Simulation summary

formula; space group; case; experimental value; theory; volume per atom [A^3/atom]
rock salt rubidium hydride; Fm-3m; -; volume 27.35 Å³/atom (298 K, diffraction); r2SCAN; 27.1
B1 cadmium selenide; -; -; CdSe (P63mc): volume 28.05 Å³/atom (diffraction); LDA; 21.9
GeSiCSn; Pmm2; at 5 GPa; -; PET-OMat-S (machine-learned potential); 17.7
K2Si4O9; P-1; -0.8% uniaxial strain along [100]; unstrained K2Si4O9 (P63/m): volume 12.00 Å³/atom (diffraction); MACE-MPA-0 (machine-learned potential); 16.7